- rutile GeO2 (P42/mnm), -1.5% biaxial strain in the (001) plane: PBEsol elastic stiffness c33 529.1 GPa, elastic stiffness c44 153.1 GPa, strain energy 5.253 meV per atom, mean in-plane normal stress in the tension-positive convention -5.871 GPa, VRH Poisson's ratio 0.274, longitudinal sound velocity vl (polycrystalline) 8.379 km/s [measured: unstrained GeO2 (P42/mnm): C33 599.4 GPa (single crystal, ultrasonics), C44 161.5 GPa (single crystal, ultrasonics); unstrained GeO2 (rutile, P42/mnm): Poisson's ratio 0.256 (293 K, Hill average of single-crystal elastic constants, ultrasonic pulse), longitudinal speed of sound 8.56 km/s (293 K, Hill average of single-crystal elastic constants, ultrasonic pulse)]
- dolomite CaMgC₂O₆ (R3̄): PBE0@PBE theoretical band gap 8.1 eV